Computed values

We ran PET-OMat-S (machine-learned potential) on L10 AuCu in P4/mmm and found that its average volume per atom is 14.9 Å^3/atom. Measurements on AuCu (P4/mmm) find a volume of 14.39 Å³/atom (diffraction).